Calculated properties

[revPBE+D3] B6Eu (space group Pm-3m): net moment = 1.0 μB/atom; vs expt.: saturation moment per atom 1 μB (cubic hexaboride)
[RPBE] TbMnO3 (space group Pnma) (remark: the highest polar mode's): TO phonon at Γ = 530 cm⁻¹
[vdW-DF3-opt2] CaCu5-type LaNi5: energy of formation = -0.3 eV/atom; vs expt.: formation enthalpy -161.4 kJ/mol (298 K, Al solution calorimetry)
[HISS] FeSi-type MnSi, r2SCAN-optimized structure: theoretical band gap = 0.0 eV; vs expt.: band gap 0 eV (a metal, no gap)
[r2SCANh] Eu2O12W3 (space group C2/c): theoretical band gap = 2.2 eV
[DFT-PBE] Ca4LaO(BO3)3 (space group Cm): volume = 13 Å³/atom; vs expt.: volume 13.01 Å³/atom (diffraction)
[HSE06+D3] wittichenite BiCu3S3: theoretical band gap = 1.5 eV; vs expt.: optical gap 1.4 eV (direct forbidden Tauc fit, optical absorption)
[hybrid DFT (HSE06)] 2-MnP4: theoretical least direct gap = 1.74 eV; vs expt.: MnP4 (monoclinic 8-layer (8L), C2/c): band gap 0.28 eV (single crystal, thermal gap, twice the resistivity activation energy, resistivity vs temperature)
[AM05] D8₈ Mn5Si3: lattice constant a = 6.667 Å, lattice constant c = 4.539 Å; vs expt.: a = 6.912, c = 4.81 Å (hexagonal)
[BLYP] defect chalcopyrite HgIn2Te4: theoretical least direct gap = 0.40 eV; vs expt.: band gap 0.86 eV (defect chalcopyrite (uncertain), 298 K)
[vdW-DF3-opt2] C15 LaRu2 (space group Fd-3m): lattice constant a = 7.653 Å; vs expt.: a = 7.702 Å (experimental value quoted from Compton and Matthias)
[BEEF-vdW] Heusler Co2FeGe (space group Fm-3m): lattice constant a = 5.771 Å; vs expt.: a = 5.738 Å (298 K)
[vdW-DF2] C15 Co2Hf (space group Fd-3m): energy of formation = -0.3 eV/atom; vs expt.: formation enthalpy -118 kJ/mol (by direct synthesis calorimetry)
[PBE+D3] A15 Mo3Si (space group Pm-3n): elastic constant C33 = 509 GPa, elastic constant C44 = 120 GPa, elastic constant C66 = 120 GPa; vs expt.: C44 130 GPa (single crystal, nanoindentation)
[HSEsol] skutterudite CeRu4Sb12: energy of formation = -0.5 eV/atom
[HSE06+D3] TeZn (remark: without LO-TO splitting): top optical phonon = 190 cm-1; vs expt.: highest zone-centre phonon 176.8 cm⁻¹ (inelastic neutron scattering at room temperature)
[BLYP] FeGdO3 perovskite: volume = 12 Å³/atom; vs expt.: volume 11.50 Å³/atom (diffraction)
[HSEsol] CrNaO6Si2 (space group C2/c): lattice constant a = 9.520 Å, lattice constant b = 8.647 Å, lattice constant c = 5.247 Å, cell angle β = 107.71 degrees; vs expt.: a = 9.572, b = 8.709, c = 5.268 Å (single crystal, single-crystal X-ray diffraction, on the paper's own axes)
[BLYP] Cl3Ta (space group C2/m) (remark: it relaxed far from the starting structure): lattice constant a = 6.427 Å, lattice constant b = 10.108 Å, lattice constant c = 10.877 Å, cell angle β = 98.27 degrees
[revPBE] EuGeLi2S4 (space group I-42m): theoretical band gap = 0.2 eV; vs expt.: band gap 2.54 eV
[r2SCANh] SrGe2 (space group P-3m1): energy of formation = -0.6 eV/atom
[vdW-DF3-opt2] tetragonal spinel Mn2O4Zn (remark: in its own antiferromagnetic order): net moment = 0.0 μB/atom
[r2SCAN0] thenardite-type Ag2O4S: theoretical band gap = 4.2 eV; vs expt.: optical gap 3.86 eV (at room temperature, by diffuse reflectance, on a polycrystalline sample)
[BLYP] La3Te4 (space group I-43d): theoretical band gap = 0.0 eV
[rVV10] KS8Sb5 (space group Pc): lattice constant a = 8.369 Å, lattice constant b = 19.650 Å, lattice constant c = 12.159 Å, cell angle β = 131.68 degrees
[DFT (r2SCAN)] Co2MnSn (space group Fm-3m): cohesive energy = 4.12 eV per atom
[mTASK] tetragonal BaMoO4, r2SCAN-optimized structure: theoretical least direct gap = 5.23 eV; vs expt.: optical gap 4.47 eV (scheelite, powder, ball-milled 30 min at 850 rpm, crystallite size 27 nm, UV-Vis absorption)
[DFT-PBEsol] half-Heusler PtSnTi: lattice constant a = 6.155 Å; vs expt.: a = 6.16 Å (diffraction)
[DFT-PBEsol] CeAl2 (space group Fd-3m): elastic constant C33 = 169 GPa, elastic constant C44 = 40.4 GPa, elastic constant C66 = 40.4 GPa
[AM05] galena (PbS) (space group Fm-3m): lattice constant a = 5.916 Å; vs expt.: a = 5.93 Å (powder X-ray diffraction)
[DFT (r2SCAN)] rocksalt HfN (space group Fm-3m): bulk modulus = 284 GPa; vs expt.: bulk modulus 260 GPa
[HSEsol] filled skutterudite CeFe4P12 (space group Im-3): lattice constant a = 7.666 Å; vs expt.: a = 7.792 Å (filled skutterudite, X-ray diffraction)